At the WC level, Hg1 Pb1 S2 (P3m1) shows an E$_{f}$ of -0.4 eV per atom.
At the DFT-PBEsol level, K3 O12 W4 (Im$\bar{3}$m) shows a lowest zone-center optical phonon frequency (negative if imaginary) of 86.89 cm-1.
At the PET-OMat-S (machine-learned potential) level, Cd1 Er1 Hg1 Y1 (F$\bar{4}$3m) (remark: without LO-TO splitting) shows a highest Γ-point phonon frequency of 119 cm-1.
According to PET-MAD-S 1.6 (machine-learned potential), Al1 As2 Ga1 (Pmn2$_{1}$) has a K$_{0}$ of 67 GPa.
At the rSCAN level, hexagonal La2O3 (P-3m1) shows a theoretical minimum direct energy gap of 4.378 eV. In experiments on La2O3 (C-form, Ia-3), the optical gap is 5.6 eV (film, onset of strong absorption, UV absorption edge).
According to HSE06+D3(BJ), a sheet of BiSbN2F2 has a theoretical bandgap of 2.9 eV.
At the PET-OMat-S (machine-learned potential) level, Co1 Mo2 Ni1 Si2 (R$\bar{3}$m) shows an elastic stiffness coefficient c$_{44}$ of 65.20 GPa.
According to PBE+D3, In2 S1 Se1 (R3m) has a directionally averaged hole effective mass (harmonic mean) of 0.176 mₑ.
At the DFT-PBEsol level, GeSi2N4 (Cc) (+1% biaxial strain in the (001) plane) shows a lattice parameter along the a axis of 6.627 angstrom, a lattice constant b of 9.453 angstrom, a lattice parameter c of 5.702 angstrom, a calculated density of 4.219 g cm⁻³, a mean NN distance of 1.765 angstrom and a minimum distance from Ge to its nearest neighbors of 1.835 angstrom.
According to DFT (LDA), GST124 (GeSb$_{2}$Te$_{4}$) (R3m) has an atomic volume of 30 A^3/atom.
At the DFT (r2SCAN) level, Ag2 Cl3 K1 (Immm) shows an average electron effective mass of 0.35 mₑ.
According to DFT-PBEsol, Cr4 N5 Nb1 (Immm) has a calculated density of 6.852 g cm⁻³, a mean NN distance of 2.035 angstrom, a lattice parameter along the a axis of 2.969 angstrom, a lattice constant b of 4.162 angstrom, a lattice parameter c of 14.55 angstrom and an average nearest-neighbor distance at the 6-coordinate Cr site of 2.066 angstrom.
According to rSCAN, sulvanite-type copper tantalum selenide (P$\bar{4}$3m) has an average electron effective mass of 1.05 mₑ.
At the PBE+U level, Mn2ZrO4 (P4322) shows a net magnetization of 0.0 μ_B/atom.
According to DFT-PBEsol, Ge2 O8 Si1 Sn1 (C2) ((100) plane strained biaxially by -1.5%) has a lattice parameter along the a axis of 7.100 angstrom, a lattice constant b of 6.908 angstrom, a lattice parameter c of 7.309 angstrom, a calculated density of 3.892 g cm⁻³, a mean NN distance of 1.719 angstrom and a minimum distance from Ge to its nearest neighbors of 1.744 angstrom.
According to AM05, Al2 Cu1 (P4/mmm) (remark: doubtful) has an average v$_{F}$ of 10.24 10⁵ m/s.
According to DFT-PBEsol, Co3PdB2 (Fmm2) has a density of states N(E) averaged over approximately E$_{F}$ ± 0.2 eV of 1.166 states/eV per atom, a spin polarisation in the vicinity of the Fermi level of -55.64 % and a largest local spin magnetic moment μ$_{spin}$ of 0.914 μB.
According to PBE+D3(BJ), LiCH3O3 (Pna21) (remark: doubtful) has a directionally averaged hole effective mass (harmonic mean) of 5.616 mₑ.
At the DFT-PBEsol level, Cu3 Na1 O2 (R$\bar{3}$m) shows a directionally averaged hole effective mass (harmonic mean) of 0.781 mₑ, a Hill shear modulus of 6.62 GPa, an aggregate Young's modulus Y (VRH) of 19.28 GPa, an elastic stiffness coefficient c$_{11}$ of 96.30 GPa and an elastic stiffness coefficient c$_{12}$ of 86.87 GPa.
According to GFN1-xTB (tight binding), Si7 Sn1 (Cm) (+4.5% [100] uniaxial strain) has a strain energy E$_{s}$ of 14.48 meV per atom and a σ$_{uniaxial}$ (tensile > 0) of 4.501 GPa.
According to MACE-MPA-0 (machine-learned potential), Hg1 In2 Mg2 Pb1 (Pm) has an atomic volume of 25 A^3/atom.
At the hybrid DFT (HSE06) level, Cu4 O1 S1 (P$\bar{4}$3m) shows a theoretical minimum direct energy gap of 1.976 eV.
At the rev-vdW-DF2 level, 1T-hafnium diselenide (P$\bar{3}$m1) ((0001) plane strained biaxially by -3%) shows an atomic volume of 24 A^3/atom.
At the DFT-PBEsol level, a free-standing 2D crystal of S4 Sb1 Sc1 Sn1 (remark: doubtful) shows an electron affinity (EA) of 4.3 eV.
According to DFT-PBE, In1 N2 Sc1 (R$\bar{3}$m) has a lattice parameter along the a axis of 3.286 angstrom, a lattice parameter c of 15.77 angstrom, a calculated density of 6.346 g cm⁻³, a mean NN distance of 2.288 angstrom, a minimum distance from Sc to its nearest neighbors of 2.268 angstrom and a longest center-to-vertex distance in the Sc coordination polyhedron of 2.268 angstrom.
At the PET-OMat-S (machine-learned potential) level, CdHgS2 (P3m1) shows an atomic volume of 27 A^3/atom.
According to r2SCAN+rVV10, HfSnSe2Te2 (Pm) has a density of states N(E) averaged over approximately E$_{F}$ ± 0.2 eV of 0.180 states/eV per atom.
According to r2SCAN+rVV10, tin monoxide (SnO) (Pmn2$_{1}$) ((010) plane strained biaxially by -2%) (remark: without LO-TO splitting) has a highest Γ-point phonon frequency of 524 cm-1.
According to SevenNet-0 (machine-learned potential), WZ aluminum arsenide has an atomic volume of 24 A^3/atom. As measured, AlAs (F-43m) has a volume of 22.67 Å³/atom (diffraction).
At the PBE+D3(BJ) level, Mo1 S1 Te1 (P6$_{3}$mc) shows a Hill shear modulus of 45.31 GPa, an aggregate Young's modulus Y (VRH) of 108.3 GPa, an elastic stiffness coefficient c$_{11}$ of 181.2 GPa, an elastic stiffness coefficient c$_{12}$ of 38.92 GPa and an elastic stiffness coefficient c$_{13}$ of 15.61 GPa.
According to GFN1-xTB (tight binding), a sheet of WS2 (+3% biaxial strain in its plane) has a strain energy E$_{s}$ of 22.04 meV per atom and an average in-plane stress (tensile positive) of 3.741 N/m.
At the PBE+D3 level, C1 O6 Si2 (C2) (+2% [010] uniaxial strain) shows a directionally averaged hole effective mass (harmonic mean) of 2.623 mₑ.